Within rev-vdW-DF2, Te$_{6}$AsP$_{7}$ (Pm) is found to have a formation enthalpy of 0.17 eV per atom.
Within PET-OMat-S (machine-learned potential), InGa$_{6}$N$_{4}$Sb$_{3}$ (Cm) is found to have a formation enthalpy of 0.00 eV per atom.
BaPdO$_{3}$ (P6$_{3}$mc) was studied in LDA (remark: doubtful: it includes the strain energy of another functional's geometry), where its formation enthalpy equals -1.76 eV per atom.
CuAgZnSiS$_{2}$Te$_{2}$ (C2) was studied in HSE06, where its formation enthalpy equals -0.39 eV per atom.
Ta7Mo (Cmmm) was studied in PET-MAD-S 1.6 (machine-learned potential), where its formation enthalpy equals -0.06 eV per atom.
Within r2SCAN, MgAu$_{2}$Sn (Fm$\bar{3}$m) is found to have a formation enthalpy of -0.27 eV per atom.
A free-standing 2D crystal of Ga$_{3}$SeS$_{2}$ (Cm) (1 layer) was studied in PET-OMAD-S+D3(BJ) (machine-learned potential), where its formation enthalpy equals -0.57 eV per atom.
Within PET-OMat-S (machine-learned potential), TaVCrCo (I4/mmm) is found to have a formation enthalpy of -0.08 eV per atom.
Within BLYP, ordered Zn$_{0.375}$Cd$_{0.625}$S (Cm) (remark: doubtful: it includes the strain energy of another functional's geometry) is found to have a formation enthalpy of -0.75 eV per atom.
Zr$_{6}$GeSb$_{2}$ (P$\bar{6}$2m) was studied in HSE06 (remark: doubtful: it includes the strain energy of another functional's geometry), where its formation enthalpy equals -0.85 eV per atom.
Within PBEsol, HfTaW$_{2}$Si$_{2}$ (Fmm2) is found to have a formation enthalpy of -0.42 eV per atom.
Within PBEsol, Hf$_{4}$AuS$_{8}$ (F$\bar{4}$3m) is found to have a formation enthalpy of -1.41 eV per atom.
Within PET-OMAD-S (machine-learned potential), Tl$_{3}$InCu$_{2}$Cl$_{4}$Br$_{4}$ (Amm2) is found to have a formation enthalpy of -0.73 eV per atom.
Within LDA, ZnInGeAs$_{3}$ (Cm) (remark: doubtful: it includes the strain energy of another functional's geometry) is found to have a formation enthalpy of -0.13 eV per atom.
Within PBEsol, InTeS (Cmcm) is found to have a formation enthalpy of -0.35 eV per atom.
When TiO2 (phase not stated) is measured, the formation enthalpy is -944.7 kJ/mol (298 K). titania(B) was studied in HSE06, where its formation enthalpy equals -3.26 eV per atom.
Within r2SCAN, CsCrVCl6 (P312) is found to have a formation enthalpy of -1.79 eV per atom.
Within r2SCAN, LaScV$_{2}$O$_{8}$ (I$\bar{4}$m2) is found to have a formation enthalpy of -3.19 eV per atom.
AuCu$_{2}$Sn$_{4}$ (R$\bar{3}$m) was studied in PBEsol, where its formation enthalpy equals -0.09 eV per atom.
La$_{2}$CoNiO$_{5}$ (P$\bar{1}$) was studied in HSE06, where its formation enthalpy equals -2.54 eV per atom.
Within HSE06, NiAg$_{5}$Au$_{2}$In$_{16}$ (I222) is found to have a formation enthalpy of -0.10 eV per atom.
Mo$_{4}$Pd$_{3}$Pt$_{5}$ (C2) was studied in r2SCAN, where its formation enthalpy equals -0.30 eV per atom.
Within BLYP, Cu$_{2}$CdSnSeTe$_{3}$ (Cm) (remark: doubtful: it includes the strain energy of another functional's geometry) is found to have a formation enthalpy of -0.27 eV per atom.
Ti$_{4}$WGe$_{3}$ (I4/mcm) was studied in PET-OMAD-S (machine-learned potential), where its formation enthalpy equals -0.64 eV per atom.
Within r²SCAN+SOC, La$_{3}$IrPt (C2/m) (remark: doubtful: it includes the strain energy of another functional's geometry) is found to have a formation enthalpy of -0.86 eV per atom.
Within HSE06, Al$_{3}$BNP$_{3}$ (Cm) is found to have a formation enthalpy of -0.48 eV per atom.
ZrNb2WN4 (P3m1) was studied in optPBE-vdW (remark: doubtful: it includes the strain energy of another functional's geometry), where its formation enthalpy equals -1.08 eV per atom.
Ti$_{5}$NbCo$_{6}$ (Immm) was studied in HSE06 (remark: doubtful: it includes the strain energy of another functional's geometry), where its formation enthalpy equals -0.09 eV per atom.
When PtCu3 (Pm-3m) is measured, the formation enthalpy is -43.19 kJ/mol (powder, direct synthesis calorimetry). PtCu3 (I4/mmm) was studied in r2SCAN, where its formation enthalpy equals -0.14 eV per atom.
Within r2SCAN, CsNa$_{2}$TaSe$_{4}$ (I$\bar{4}$2m) is found to have a formation enthalpy of -1.25 eV per atom.
Within r²SCAN+D3(BJ), ordered Ba$_{0.5}$Sr$_{0.5}$In$_{2}$P$_{2}$ (P2/m) (remark: doubtful: it includes the strain energy of another functional's geometry) is found to have a formation enthalpy of -0.77 eV per atom.
Within rev-vdW-DF2, HfTiBi (Pnma) (remark: doubtful: it includes the strain energy of another functional's geometry) is found to have a formation enthalpy of -0.11 eV per atom.